Calculations on Re3B (Pnma) with r2SCAN yield a volume of 12.4 Å³ per atom. Experiment gives Re3B (Cmcm) a volume of 12.21 Å³/atom (diffraction).
Calculations on PtGdGeH (No. 187) with r2SCAN yield a volume of 15.7 Å³ per atom.
With r2SCAN, we obtain for Mn2VSi (Fm-3m) a volume of 11.2 Å³ per atom.
With r2SCAN+U, we obtain for ScMnLiF7 (No. 9) a volume of 11.9 Å³ per atom.
With r2SCAN+rVV10, we obtain for RbMn2CuAs2 (P4/nmm) a volume of 20.9 Å³ per atom.
With r2SCAN+rVV10, we obtain for ordered CuGa0.5Al0.5Se2 (No. 17) a volume of 21.4 Å³ per atom.
Calculations on Fe2O3 (No. 8) with r2SCAN yield a volume of 10.9 Å³ per atom. Experimentally, Fe2O3 (R-3c) has a volume of 10.04 Å³/atom (diffraction).
Calculations on TaCuRb2Se4 (No. 70) with r2SCAN yield a volume of 31.5 Å³ per atom. In the lab, it shows a volume of 31.01 Å³/atom (diffraction).
With r2SCAN, we obtain for ordered CoI0.75Br2.25 (No. 155) a volume of 33.5 Å³ per atom.
Calculations on NaNbS2 (P63/mmc) with PBE yield a volume of 18.1 Å³ per atom. In the lab, it shows a volume of 17.81 Å³/atom (diffraction).
Calculations on Bi2ZnSr (No. 139) with r2SCAN yield a volume of 30.0 Å³ per atom.
With r2SCAN, we obtain for ordered K0.5Na0.5C (No. 198) a volume of 22.5 Å³ per atom.
Calculations on Cr3VO6 (R3) with r2SCAN+U yield a volume of 9.8 Å³ per atom.
Calculations on Cu2SrO2 (No. 122) with r2SCAN yield a volume of 17.2 Å³ per atom.
Calculations on MnRb2F4 (No. 139) with r2SCAN yield a volume of 17.7 Å³ per atom.
With r2SCAN, we obtain for MnK2Cl6 (No. 225) a volume of 25.3 Å³ per atom. In the lab, MnK2Cl6 (Fm-3m) shows a volume of 24.92 Å³/atom (diffraction).
Calculations on CsCuF6 (R-3m) with r2SCAN yield a volume of 17.1 Å³ per atom.
With r2SCAN0, we obtain for GaPO4 (No. 9) a volume of 15.2 Å³ per atom. In experiments on GaPO4 (P3121), the volume is 12.74 Å³/atom (293 K, diffraction).
With r2SCAN+rVV10, we obtain for defect chalcopyrite In2ZnTe4 a volume of 33.4 Å³ per atom.
With r2SCAN+rVV10, we obtain for Ni16V6Si7 G-phase a volume of 11.4 Å³ per atom.
Calculations on HgMgBaAs2 (No. 119) with r2SCAN+rVV10 yield a volume of 25.6 Å³ per atom.
Calculations on Cs3Sb7 (No. 173) with r2SCAN yield a volume of 52.1 Å³ per atom.
Calculations on CeB3C (P4/mbm) with PBE yield a volume of 9.8 Å³ per atom.
With r2SCANh, we obtain for AlZnNa3S4 (No. 110) a volume of 21.3 Å³ per atom.